DFT results

PBEsol predicts that orthorhombic TlNbO$_4$ (Cmmm) (remark: without LO-TO splitting) has a top zone-centre optical mode of 735 cm⁻¹. PET-OMAD-S (machine-learned potential) predicts that hexagonal Mg$_2$PtLi (P6$_3$/mmc) (remark: without LO-TO splitting) has a top zone-centre optical mode of 434 cm⁻¹. r2SCAN gives marcasite-type RuSb$_2$ (Pnnm) (-1% biaxial strain in the (001) plane) (remark: without LO-TO splitting) a top zone-centre optical mode of 254 cm⁻¹. In experiments on InN (F-43m), the highest zone-centre phonon is 457 cm⁻¹ (film, Raman scattering). optB88-vdW predicts that rock-salt InN (Fm-3m) (remark: without LO-TO splitting) has a top zone-centre optical mode of 238 cm⁻¹.